Measurements on unstrained Ba2MgWO6 (Fm-3m) find a highest zone-centre phonon of 812 cm⁻¹ (powder, Raman). With MACE-MPA-0 (machine-learned potential), we obtain for double perovskite Ba2MgWO6 (-1.5% uniaxial strain along [001]) (remark: without LO-TO splitting) a maximum zone-center phonon frequency (no LO-TO splitting) of 779 cm⁻¹.